Calculated properties

BiGaO$_{3}$ (Cm)
functional: HSE06 hybrid DFT
calculated band gap: 3.18 eV

NiHfS$_{2}$ (P3m1)
functional: GGA-PBEsol
calculated band gap: 0.00 eV

beta-silver sulfide bromide
functional: HSE06 hybrid DFT
calculated band gap: 2.05 eV
experiment: Ag3SBr (cubic anti-perovskite, Pm-3m): band gap 0.97 eV (film, photothermal deflection spectroscopy)

Ba$_{2}$GdBiO$_{6}$ (Fm$\bar{3}$m)
functional: HSE06 hybrid DFT
calculated band gap: 3.70 eV